First-principles data

formula	symmetry	system	functional	remark	result	observed
monoclinic RuRh	C2/m, No. 12	-	PET-OMat-S (machine-learned potential)	-	volume 13.9 Å^3/atom	-
rhombohedral Ga3AlO6	R3, No. 146	uniaxial strain ∥ [1-100]: -1.2%	DFT (PBEsol)	-	a-axis lattice constant 4.909 Å; length of lattice vector c 13.38 Å; theoretical density 5.877 g cm⁻³; mean NN distance 1.900 Å; minimum distance from Ga to its nearest neighbors 1.912 Å; maximum first-shell Ga–neighbour separation r_max 2.109 Å	-
monoclinic HfTaC2	Cm, No. 8	-	DFT (PBE)	-	volume 11.8 Å^3/atom	-
orthorhombic TiTaGe2Si2	F222, No. 22	uniaxial strain ∥ [100]: -0.75%	PET-OMat-S (machine-learned potential)	-	strain-induced change in total energy 0.657 meV per atom; uniaxial tensile stress (negative in compression) -1.877 GPa	-
orthorhombic LiBiWO6	Imma, No. 74	-	vdW-DF-C09	-	effective mass of electrons 0.81 m₀	-
hexagonal Ta5N6	P63/mcm, No. 193	-	RPBE	doubtful	electronic DOS in a window of about ±0.4 eV centered on the Fermi energy 0.276 states/eV per atom	-
orthorhombic WMoO6	Amm2, No. 38	pressurized to 1.5 GPa	vdW-DF2	-	volume 14.8 Å^3/atom	-
rhombohedral ZnSnN2	R3m, No. 160	-1% (0001) biaxial strain	PET-OMAD-S (machine-learned potential)	-	volume 13.3 Å^3/atom	-
SnCdSe2	-	free-standing 2D crystal	DFT (PBEsol)	doubtful	electron affinity χ 4.02 eV	-
tetragonal NaLaTa2O6	P4/mmm, No. 123	+1% (110) biaxial strain	PET-OMAD-S (machine-learned potential)	-	strain-induced change in total energy 2.038 meV per atom; average in-plane normal stress (+ tensile, − compressive) 2.542 GPa	-
monoclinic In2GaAl3P6	Cm, No. 8	uniaxial strain ∥ [010]: -1%	PW91	-	calculated bandgap 1.32 eV	-
Bi2InSbS6	-	free-standing 2D crystal	HSE06@PBE	doubtful	electron affinity χ 4.60 eV	-
face-centered cubic Th	-	face-centered cubic starting structure	DFT (PBEsol)	-	volume 30.5 Å^3/atom	volume = 32.86 Å³/atom (diffraction)
ZrTi3N4	Pm-3m	+1% uniaxial strain along [001]	MACE-MPA-0 (machine-learned potential)	-	strain-induced change in total energy 1.374 meV per atom; uniaxial tensile stress (negative in compression) 4.142 GPa	-
CuAu-ordered Ga2PAs	-	-3% (001) biaxial strain	DFT (PBEsol)	-	a-axis lattice constant 3.805 Å; length of lattice vector c 5.691 Å; theoretical density 4.945 g cm⁻³; mean NN distance 2.361 Å; minimum distance from As to its nearest neighbors 2.407 Å; maximum first-shell As–neighbour separation r_max 2.407 Å	-
tetragonal BaSnZr2O6	P4/mmm, No. 123	at the lattice parameters of PbSnZr2O6	DFT (PBEsol)	-	mean NN distance 2.233 Å; average Ba-site bond length (12 nearest neighbors) 2.934 Å	-
trigonal Ge2Sc2Te5	P-3m1, No. 164	-	r2SCAN+rVV10	-	theoretical density 5.653 g cm⁻³; mean NN distance 2.904 Å; a-axis lattice constant 4.166 Å; length of lattice vector c 17.06 Å; average Sc-site bond length (3 nearest neighbors) 2.835 Å	-
orthorhombic LaTiSi2	Pmn21, No. 31	(001) in-plane biaxial strain of +1%, no out-of-plane cell relaxation	r2SCAN meta-GGA	-	calculated bandgap 0.00 eV	-
monoclinic MgCaCl2Br2	Cm, No. 8	-	DFT-LDA	-	effective mass of electrons 0.42 m₀	-
gray As	R-3m	-	PET-OMat-S (machine-learned potential)	-	modulus of rigidity (Hill average) 30.16 GPa; Young's modulus E in the Hill approximation 74.57 GPa; C11 107.1 GPa; C12 37.14 GPa; C13 30.85 GPa; C33 48.28 GPa	Young's modulus = 39 GPa, C11 = 123.6 GPa (α-As), C12 = 30.3 GPa (trigonal, single crystal, 298 K), C13 = 62.3 GPa (α-As), C33 = 58.7 GPa (single crystal, ultrasonic pulse echo)
PdAl2	Fm-3m	-	PET-MAD-S 1.6 (machine-learned potential)	-	bulk modulus B0 116 GPa	-
cubic CsHgBr3	Pm-3m, No. 221	-3% [111] uniaxial strain, lateral dimensions fixed	r2SCAN meta-GGA	-	mean NN distance 2.999 Å; minimum distance from Hg to its nearest neighbors 2.777 Å; maximum first-shell Hg–neighbour separation r_max 2.777 Å	-
orthorhombic NiGe2	Cmce, No. 64	-	r2SCAN meta-GGA	-	formation enthalpy -0.10 eV atom⁻¹	-
cubic CuOsCa2O6	Fm-3m, No. 225	-	MACE-MPA-0 (machine-learned potential)	-	wavenumber of the lowest-lying optical phonon at the Brillouin zone centre (negative if imaginary) -239.5 cm^-1	-
tetragonal LaMnMg2	P4/mmm, No. 123	-	MACE-MPA-0 (machine-learned potential)	-	modulus of rigidity (Hill average) 22.11 GPa; Young's modulus E in the Hill approximation 53.99 GPa; C11 46.52 GPa; C12 18.37 GPa; C13 28.91 GPa; C33 47.99 GPa	-
cubic SnSi2	Fm-3m, No. 225	-	DFT (PBEsol)	-	theoretical density 4.288 g cm⁻³; mean NN distance 2.802 Å; a-axis lattice constant 6.471 Å; minimum pair distance r_min around Sn sites 2.802 Å	-
hexagonal ScIn2Bi2As	P-6m2, No. 187	-	r2SCAN+D3(BJ)	-	formation enthalpy -0.28 eV atom⁻¹	-
trigonal GaAlSeS	P3m1, No. 156	-	optB88-vdW	doubtful: it includes the strain energy of another functional's geometry	formation enthalpy -0.83 eV atom⁻¹	-
tetragonal CsRbSCl6	P42/mmc, No. 131	-	WC	-	formation enthalpy -1.30 eV atom⁻¹	-
trigonal GaAlN2	P3m1, No. 156	P3m1 configuration, 50% heteroatomic pairs	r2SCAN+D3(BJ)	doubtful: it includes the strain energy of another functional's geometry	E − E(P3m1 order, 17% unlike pairs) 1.414 meV per atom	-
tetragonal CuBS2	I-42d, No. 122	-2.4% (001) biaxial strain	GLLB-SC	doubtful	effective mass of electrons 0.45 m₀	-
tetragonal W3MoO12	I4mm, No. 107	-	vdW-DF-cx	-	calculated smallest valence-to-conduction band gap at the same k-point 0.396 eV	-